{"formula": "AgSn4", "sg": "I4/mmm", "xc": "r²SCAN", "theoretical density [g cm⁻³]": 7.667, "average nearest-neighbor distance [Å]": 3.122, "unit-cell parameter a [Å]": 3.248, "length of lattice vector c [Å]": 23.92, "mean Sn-site bond distance (CN = 12) [Å]": 3.347}
{"formula": "Nb6TaAl", "sg": "Cmmm, orthorhombic", "xc": "r²SCAN", "theoretical density [g cm⁻³]": 8.963, "average nearest-neighbor distance [Å]": 2.826, "unit-cell parameter a [Å]": 6.609, "b [Å]": 9.270, "length of lattice vector c [Å]": 4.629, "mean Ta-site bond distance (CN = 8) [Å]": 2.822}
{"formula": "LiScSSe", "sg": "Cc", "xc": "HSE", "theoretical density [g cm⁻³]": 2.744, "average nearest-neighbor distance [Å]": 2.484, "unit-cell parameter a [Å]": 8.261, "b [Å]": 8.262, "length of lattice vector c [Å]": 7.093, "lattice angle β of the conventional cell [deg]": 125.4}
{"formula": "NbV4W", "sg": "F-43m", "xc": "r²SCAN", "theoretical density [g cm⁻³]": 9.135, "average nearest-neighbor distance [Å]": 2.633, "unit-cell parameter a [Å]": 7.043, "mean Nb-site bond distance (CN = 16) [Å]": 2.952}
{"formula": "CsLiS", "sg": "P4/nmm, tetragonal", "xc": "HSE", "theoretical density [g cm⁻³]": 3.618, "average nearest-neighbor distance [Å]": 2.853, "unit-cell parameter a [Å]": 4.463, "length of lattice vector c [Å]": 7.922, "mean Cs-site bond distance (CN = 9) [Å]": 3.499}
{"formula": "Lu3BiO3", "sg": "C2/m", "xc": "r²SCAN", "theoretical density [g cm⁻³]": 10.52, "average nearest-neighbor distance [Å]": 2.313, "unit-cell parameter a [Å]": 12.82, "b [Å]": 3.800, "length of lattice vector c [Å]": 11.51, "lattice angle β of the conventional cell [deg]": 118.3}
{"formula": "SrMgTe2", "sg": "R-3m, rhombohedral", "xc": "r²SCAN", "theoretical density [g cm⁻³]": 4.806, "average nearest-neighbor distance [Å]": 3.103, "unit-cell parameter a [Å]": 4.464, "length of lattice vector c [Å]": 22.05, "mean Sr-site bond distance (CN = 6) [Å]": 3.307}
{"formula": "AuCu3-type YTl3", "xc": "r²SCAN", "theoretical density [g cm⁻³]": 11.00, "average nearest-neighbor distance [Å]": 3.346, "unit-cell parameter a [Å]": 4.732, "mean Tl-site bond distance (CN = 12) [Å]": 3.346, "lab value": "a = 4.678 Å (experimental value quoted from Havinga et al. 1970)"}
{"formula": "SnGe2C2", "sg": "Imm2", "xc": "r²SCAN", "theoretical density [g cm⁻³]": 5.919, "average nearest-neighbor distance [Å]": 2.116, "unit-cell parameter a [Å]": 3.510, "b [Å]": 3.534, "length of lattice vector c [Å]": 26.05, "mean C-site bond distance (CN = 4) [Å]": 2.012}
{"formula": "barium dioxide", "sg": "I4_1/amd, tetragonal", "xc": "GGA-PBEsol", "theoretical density [g cm⁻³]": 3.946, "average nearest-neighbor distance [Å]": 2.334, "unit-cell parameter a [Å]": 4.519, "length of lattice vector c [Å]": 13.96, "shortest distance between barium and a neighbouring atom [Å]": 2.334, "lab value": "BaO2 (tetragonal, I4/mmm): density = 5.43 g/cm³"}
{"formula": "TaBiO5", "sg": "P4/n, tetragonal", "xc": "r²SCAN", "theoretical density [g cm⁻³]": 8.088, "average nearest-neighbor distance [Å]": 1.966, "unit-cell parameter a [Å]": 7.041, "length of lattice vector c [Å]": 3.892, "mean Bi-site bond distance (CN = 4) [Å]": 2.000}
{"formula": "MgIr2Ga", "sg": "Fm-3m", "xc": "GGA-PBEsol", "theoretical density [g cm⁻³]": 14.23, "average nearest-neighbor distance [Å]": 2.627, "unit-cell parameter a [Å]": 6.066, "mean Mg-site bond distance (CN = 8) [Å]": 2.627}